First-principles data

With PBEsol+D3, we obtain for MgGeN2 (space group R-3m) (+0.5% uniaxial strain along [11-20]) a calculated minimum direct band gap of 2.820 eV. In the lab, MgGeN2 (Pna21) shows a band gap of 4.28 eV (film, optical transmittance).

Calculations on orthorhombic ordered Hg0.5Mg0.5Se (space group Pmc21, No. 26) (+2.4% (001) biaxial strain) with r2SCAN0 yield a calculated minimum direct band gap of 2.373 eV.